Calculated properties

Ga2BAs2Sb in I-4m2
functional: DFT-PBEsol
incompressibility: 76 GPa

ordered Mg0.25Zn0.75Se in Cm
functional: PET-OMAD-S (machine-learned potential)
Hill shear modulus: 22.11 GPa
Hill Young's modulus EH: 58.69 GPa
highest phonon frequency at q = 0 for the cell used in the calculation: 307.1 1/cm
mixing energy relative to ZnSe and MgSe in the P63mc structure: 13.09 meV/atom
νH: 0.327
longitudinal sound velocity vl (polycrystalline): 4.245 km s⁻¹

SnSi2 in I-4m2
functional: DFT-PBEsol
remark: without LO-TO splitting
maximum zone-center phonon frequency (no LO-TO splitting): 434 1/cm

half-Heusler TaFeSb
functional: DFT-PBEsol
polarization-averaged long-wavelength refractive index: 4.582
birefringence (ne − no): 0.000

RuIrCuPt in P4mm
functional: PET-OMat-S (machine-learned potential)
remark: without LO-TO splitting
maximum zone-center phonon frequency (no LO-TO splitting): 233 1/cm

Ag3Rh in P-6m2
functional: DFT (r2SCAN)
average DOS within approximately ±0.2 eV of the Fermi level: 0.620 states/eV per atom
average Fermi velocity: 5.390 10⁵ m/s

hcp Zn in P63/mmc, +4.5% biaxial strain in the (11-20) plane
functional: PW91
theoretical E_gap: 0.00 eV
observed: unstrained Zn (P63/mmc): band gap = 0 eV (a metal, no gap)

Ti2CGe MAX phase in P63/mmc
functional: PET-MAD-S 1.6 (machine-learned potential)
atomic volume: 13.3 Å3/atom

α-Zr in P63/mmc, +2% biaxial strain in the (0001) plane
functional: DFT-PBEsol
unit-cell parameter a: 3.245 Å
cell length c: 5.038 Å
crystal density: 6.594 g/cm³
mean nearest-neighbor separation: 3.139 Å
minimum first-shell coordination distance d_min of Zr: 3.139 Å
longest Zr bond length in the first coordination shell: 3.245 Å
observed: unstrained Zr (α, hcp, P63/mmc): density = 6.52 g/cm³ (293 K); unstrained Zr (α, hexagonal, P63/mmc): a = 3.231, c = 5.146 Å

cubic perovskite RbMgF3
functional: DFT (r2SCAN)
theoretical E_gap: 8.35 eV

delafossite ScCuO2 in R-3m
functional: DFT-PBEsol
enthalpy of formation: -2.43 eV atom⁻¹

hexagonal-diamond Ge in P63/mmc
functional: Tersoff (force field)
atomic volume: 22.6 Å3/atom
observed: Ge (Fd-3m): volume = 22.64 Å³/atom (298 K, diffraction)